Computed values

crystal & symmetry & case & expt. & functional & result \\
\hline
TiRh4Zn2Ge & P4/mmm & P4/mmm order with 100% unlike pairs & - & HISS & calculated bandgap energy 0.00 eV \\
Cd3Hg2S3Te2 & I-4m2 & +2.4% uniaxial strain along [001], other dimensions held & - & r2SCAN & E(ε) − E(0) 2.666 meV per atom; uniaxial tensile stress (negative in compression) 1.371 GPa \\
MnFe & Pm-3m & - & - & PET-OMat-S (machine-learned potential) & volume 11.1 Å3/atom \\
CsAgO & I4/mmm & - & volume 26.96 Å³/atom (diffraction) & PBEsol & volume 26.3 Å3/atom \\